Co4GeSi3 (R3) by GFN1-xTB (tight binding) => volume 12 Å³ per atom
Pd4Se (P-421c, no. 114), -0.5% biaxial strain parallel to (001) by DFT-PBEsol => volume 15 Å³ per atom
H2ZnSO5 (P-1, no. 2), -3.6% biaxial strain parallel to (100) by PBEsol+D3(BJ) => volume 9 Å³ per atom [measured: unstrained H2ZnSO5 (C2/c): volume = 9.83 Å³/atom (diffraction)]
zinc-blende CdTe by PET-OMAD-S (machine-learned potential) => volume 34 Å³ per atom [measured: volume = 34.01 Å³/atom (diffraction)]
AuInTe2 (P3m1, no. 156) by DFT-PBEsol => volume 33 Å³ per atom
CsRbHfF6 (P3m1, no. 156), +3% [11-20] uniaxial strain by DFT-PBE => volume 20 Å³ per atom
WMoO6 (Amm2, no. 38) by DFT-PBEsol => volume 14 Å³ per atom
Ca4SbB3O10 (Cm, no. 8) by PBE+D3 => volume 13 Å³ per atom
GeCo (Pm-3m) by PW91 => volume 13 Å³ per atom
CdTiO3 (R3c, no. 161) by DFT-PBEsol => volume 11 Å³ per atom [measured: CdTiO3 (Pna21): volume = 11.03 Å³/atom (diffraction)]
Hf4TiN5 (I4/mmm, no. 139), +0.5% biaxial strain parallel to (001) by CHGNet 0.3.0 (machine-learned potential) => volume 11 Å³ per atom
Ga3AlP4 (Pmm2, no. 25) by DFT (r2SCAN) => volume 20 Å³ per atom
HgCd2S2Se (P3m1, no. 156) by DFT-PBEsol => volume 26 Å³ per atom
TaVO5 (Pm), at 3 GPa by PET-OMat-S (machine-learned potential) => volume 13 Å³ per atom [measured: TaVO5 (Pnma) at ambient pressure: volume = 16.19 Å³/atom (diffraction)]
L12 Fe3Ga (Pm-3m, no. 221), -0.8% [001] uniaxial strain by PET-OMat-S (machine-learned potential) => volume 12 Å³ per atom [measured: unstrained Fe3Ga (Pm-3m): volume = 12.67 Å³/atom (diffraction)]
calcite-type CdCO3 by DFT-PBEsol => volume 11 Å³ per atom [measured: volume = 11.39 Å³/atom (diffraction)]
In5Sn (C2/m, no. 12), +1.5% biaxial strain parallel to (010) by DFT-PBE => volume 28 Å³ per atom
ZrN (P63/mmc), -3% uniaxial strain along [1-100] by PW91 => volume 12 Å³ per atom [measured: unstrained ZrN (Fm-3m): volume = 11.99 Å³/atom (diffraction)]
MgCdZn4O6 (P2/m, no. 10) by DFT-PBE => volume 11 Å³ per atom
SnSi7Ge8 (Cm, no. 8) by MACE-MPA-0 (machine-learned potential) => volume 22 Å³ per atom
In4GaPAs4 (I4mm, no. 107), -1.5% [100] uniaxial strain by DFT-PBE => volume 22 Å³ per atom
LiCd3 (Fm-3m, no. 225), external pressure of 3 GPa by SevenNet-l3i5 (machine-learned potential) => volume 19 Å³ per atom
PdNi (R-3m, no. 166), +2% biaxial strain parallel to (0001) by DFT-PBEsol => volume 13 Å³ per atom
PbSnO3 (Amm2, no. 38) by DFT (LDA) => volume 13 Å³ per atom [measured: PbSnO3 (Fd-3m): volume = 15.39 Å³/atom (diffraction)]